When rhombohedral MgZnO₂ (space group R3m) (-3% strain applied along the [112̄0] axis) is calculated with DD-RSH-CAM, the calculated band-gap energy is 4.95 eV. In the lab, Mg0.5Zn0.5O (alloy) shows a band gap of 4.5 eV (film, metastable solid solution).

When K3BiF6 (space group R3) is calculated with HSE06, the calculated band-gap energy is 6.28 eV.

We ran PBEsol on Mg2Cd3Se5 (space group I-4m2) (-0.5% biaxial strain in the (001) plane) and found that its calculated band-gap energy is 1.19 eV.

When tetragonal Sc₃PTe₂ (space group I4/mmm) is calculated with r2SCAN, the calculated band-gap energy is 0.00 eV.

When CsCl-type RuAl is calculated with rev-vdW-DF2, the calculated band-gap energy is 0.00 eV. Measurements on RuAl (Pm-3m) find a band gap of 0 eV (metallic, no gap).

We ran SCAN0 on tetragonal InGa₂P₂As (space group I4̄m2) ((001) in-plane biaxial strain of +2.4%) and found that its calculated band-gap energy is 1.99 eV.

We ran HSE06 on orthorhombic CuInSSe (space group I2₁2₁2₁) (-2.25% strain applied along the [001] axis) and found that its calculated band-gap energy is 1.04 eV. In experiments on unstrained CuInSSe (I-42d), the band gap is 1.25 eV (powder, diffuse reflectance).

We ran PBE0 on tetragonal AgIn₂AsS₂ (space group I4̄m2) and found that its calculated band-gap energy is 1.45 eV.